Simulation summary

* SrAs$_{2}$ (P2$_{1}$/m): SCAN density of states within about 0.2 eV of the Fermi level 0.078 states/eV per atom
* In2Al3PAs4 (I-4m2): DFT-r2SCAN theoretical band gap 1.47 eV
* KNa2P (Pmmn), -0.75% biaxial strain in the (001) plane: WC (remark: without LO-TO splitting) highest zone-center phonon frequency 238 cm-1
* In$_{3}$AlSb$_{2}$As$_{2}$ (R3m): DFT-r2SCAN density 5.247 g/cm³, mean distance to the nearest neighbour 2.645 Å, lattice constant a 4.401 Å, lattice constant c 43.29 Å, mean distance from the Sb site to its 4 nearest neighbours 2.778 Å
* MgLaPd$_{2}$Ga (I$\bar{4}$m2): MS2 formation energy -0.70 eV/atom
* Ti$_{2}$RhSi$_{2}$ (P4/mbm): PET-OMat-S (machine-learned potential) lowest optical phonon at the zone centre (negative if imaginary) 105.5 cm⁻¹
* K2PdH2 (I4/mmm): PET-OMat-S (machine-learned potential) shear modulus (Hill average) 10.75 GPa, Young's modulus (Hill average) 26.79 GPa, elastic constant C11 31.62 GPa, elastic constant C12 11.07 GPa, elastic constant C13 7.95 GPa, elastic constant C33 41.57 GPa
* HfNb2Ru3N6 (P312): PBEsol+SOC density of states within about 0.4 eV of the Fermi level 0.502 states/eV per atom
* CsAgF$_{6}$ (R$\bar{3}$m), at 1.5 GPa: GLLB-SC theoretical band gap 3.06 eV
* mercury(II) sulfate (Pmn2$_{1}$): rMS-RPBEl theoretical band gap 1.72 eV; vs expt.: band gap 4.13 eV (298 K, UV-Vis-NIR transmittance)
* Pd$_{2}$InF$_{8}$ (C2/m), +1% uniaxial strain along [010], other dimensions held: DFT-PBEsol density of states within about 0.4 eV of the Fermi level 0.269 states/eV per atom, energy relative to the unstrained cell 0.516 meV/atom, uniaxial stress, positive in tension 1.354 GPa
* Ti3In (Fmmm): HISS (remark: doubtful: the average over energy may be far from the value at the Fermi level itself, and can even change the other way) density of states within about 0.4 eV of the Fermi level 0.588 states/eV per atom
* MgPbPAs (I212121): DFT-HSE06 theoretical band gap 0.76 eV
* Ti$_{2}$VMoC$_{4}$ (P2/m): DFT-HSE06 theoretical band gap 0.00 eV
* Cu$_{2}$Ga$_{2}$Sn (P$\bar{3}$m1): DFT-PBEsol bulk modulus 82 GPa
* Cs$_{3}$Nb$_{2}$BiO$_{9}$ (P$\bar{3}$m1): DFT-PBEsol elastic constant C33 273.6 GPa, elastic constant C44 102.2 GPa, Poisson's ratio (Hill average) 0.217, longitudinal speed of sound in a polycrystal 6.202 km/s, transverse speed of sound in a polycrystal 3.728 km/s, elastic Debye temperature 504.7 K
* HfPd$_{5}$ (P2/m): DFT-PBEsol volume 15.2 Å³/atom
* ZrV3C4 (Pmm2), on the lattice of TiV3C4: DFT-PBEsol lowest optical phonon at the zone centre (negative if imaginary) 92.96 cm⁻¹
* CaPb2SnTe4 (P4/mmm): TPSS theoretical band gap 0.83 eV
* Zn4SSe2Te (I-4): Stillinger-Weber (force field) shear modulus (Hill average) 33.29 GPa, Young's modulus (Hill average) 87.12 GPa, elastic constant C11 111.3 GPa, elastic constant C12 59.86 GPa, elastic constant C13 58.09 GPa, elastic constant C33 108.2 GPa
* vacancy-ordered double perovskite cesium hexaiodotitanate: DFT-PBEsol (remark: without LO-TO splitting) highest zone-center phonon frequency 194 cm-1
* LiBaAs (P$\bar{6}$m2): DFT-PBEsol formation energy -0.97 eV/atom
* Al$_{2}$In$_{2}$AsSb$_{3}$ (C2): DFT-PBEsol Vickers hardness (empirical estimate) 3.981 GPa, longitudinal speed of sound in a polycrystal 4.158 km/s, transverse speed of sound in a polycrystal 2.294 km/s, elastic Debye temperature 245.0 K
* YInSc$_{2}$Ga$_{2}$N$_{6}$ (Cm): PET-OMat-S (machine-learned potential) volume 12.9 Å³/atom
* β-copper tetraiodomercurate: PET-MAD-S 1.6 (machine-learned potential) lowest optical phonon at the zone centre (negative if imaginary) 39.37 cm⁻¹
* Rb4I3BrF4 (Amm2), +1.5% uniaxial strain along [001]: DFT-r2SCAN energy relative to the unstrained cell 0.981 meV/atom, uniaxial stress, positive in tension 0.691 GPa
* SrIr$_{2}$Zn (R$\bar{3}$m): vdW-DF-cx (remark: doubtful: it includes the strain energy of another functional's geometry) formation energy -0.16 eV/atom
* ordered Mo$_{1.5}$W$_{1.5}$Pt (R32): SevenNet-l3i5 (machine-learned potential) (remark: without LO-TO splitting) highest zone-center phonon frequency 228 cm-1
* CrB-type NbB (Cmcm), +3% shear strain between [001] and [010]: PET-OMAD-S (machine-learned potential) (remark: without LO-TO splitting) highest zone-center phonon frequency 611 cm-1
* Ca3Ga3Si2TaO14 (P321): DFT-PBEsol (remark: without LO-TO splitting) highest zone-center phonon frequency 974 cm-1
* Zr2CuAs4 (P-4m2), -1.5% biaxial strain in the (001) plane: DFT-r2SCAN theoretical band gap 0.00 eV
* Cu3Au-type MnNi$_{3}$, -0.8% biaxial strain in the (001) plane: DFT-HSE06 density of states within about 0.2 eV of the Fermi level 0.305 states/eV per atom, spin polarisation near the Fermi level -22.08 %, largest spin moment on one atom 3.938 μB, energy relative to the unstrained cell 0.598 meV/atom, mean in-plane stress, positive in tension -1.317 GPa; vs expt.: unstrained MnNi3 (Pm-3m): ordered moment 3.2 μB (for Mn, ordered alloy)